When Rb2LiYP2 (space group P-4m2) is calculated with r2SCAN meta-GGA, the mean atomic volume is 28.7 Å³ per atom. In the lab, F4 Mn1 Rb1 (P21/c) shows a volume of 15.33 Å³/atom (293 K, diffraction). We ran r2SCAN meta-GGA on F4 Mn1 Rb1 (space group C2/c) and found that its mean atomic volume is 15.2 Å³ per atom. We ran r2SCAN meta-GGA on Cr1 Mn1 S2 (space group C2/m) and found that its mean atomic volume is 17.1 Å³ per atom. We ran r2SCAN+D4 on Li2YBiI6 (space group P21/m) and found that its mean atomic volume is 37.6 Å³ per atom. We ran r2SCAN+U+rVV10 on Br1 Cl3 Mg1 Mn1 (space group Cc) and found that its mean atomic volume is 22.8 Å³ per atom. In the lab, Ca2 I1 P1 (R-3m) shows a volume of 29.75 Å³/atom (diffraction). When Ca2 I1 P1 (space group R-3m) is calculated with r2SCAN meta-GGA, the mean atomic volume is 29.8 Å³ per atom. We ran r2SCAN meta-GGA on Li2 Ni1 O3 (space group Immm) and found that its mean atomic volume is 7.8 Å³ per atom. We ran r2SCAN+rVV10 on Be1 Na2 Pt1 (space group P63/mmc) and found that its mean atomic volume is 23.1 Å³ per atom. We ran GGA-PBE on Mn6 Sn6 Zr1 (space group P6/mmm) and found that its mean atomic volume is 17.4 Å³ per atom. We ran r2SCAN meta-GGA on K2NaMoO3F3 (space group P42nm) and found that its mean atomic volume is 14.7 Å³ per atom. We ran r2SCAN+U on CrWF6 (space group P312) and found that its mean atomic volume is 12.3 Å³ per atom. When O4 Pb1 Sn3 (space group P4/nmm) is calculated with r2SCAN meta-GGA, the mean atomic volume is 18.9 Å³ per atom. When Be1 Ge2 Ti6 (space group P-62m) is calculated with r2SCAN meta-GGA, the mean atomic volume is 15.6 Å³ per atom. When Cs2 Cu1 O3 (space group C2/m) is calculated with r2SCAN meta-GGA, the mean atomic volume is 23.9 Å³ per atom. When Cs4CdBi2 (space group P42/mnm) is calculated with r2SCAN+rVV10, the mean atomic volume is 49.4 Å³ per atom. We ran r2SCAN meta-GGA on ordered MgHf0.5Zr0.5N2 (space group Imma) and found that its mean atomic volume is 11.4 Å³ per atom. When Na3 Ni4 O8 (space group P1) is calculated with PBE+U, the mean atomic volume is 10.9 Å³ per atom. We ran r2SCAN+rVV10 on Ag2 Br6 Pt1 (space group R-3) and found that its mean atomic volume is 26.0 Å³ per atom. When Mn4 O8 Sr1 (space group I4/m) is calculated with r2SCAN+U, the mean atomic volume is 10.7 Å³ per atom. When Cl4 K2 Mg1 (space group I4/mmm) is calculated with r2SCAN meta-GGA, the mean atomic volume is 27.2 Å³ per atom. In the lab, Co1 O6 Ta2 (P42/mnm) shows a volume of 11.43 Å³/atom (diffraction). We ran r2SCAN+U on Co1 O6 Ta2 (space group P42/mnm) and found that its mean atomic volume is 11.5 Å³ per atom. We ran r2SCAN meta-GGA on F2 O2 Pd1 Sr2 (space group I4/mmm) and found that its mean atomic volume is 14.9 Å³ per atom. When Co1 O4 Te1 (space group I41md) is calculated with r2SCAN+U, the mean atomic volume is 11.2 Å³ per atom. We ran r2SCAN meta-GGA on ordered KW1.5Mo1.5S3 (space group P-6) and found that its mean atomic volume is 21.6 Å³ per atom.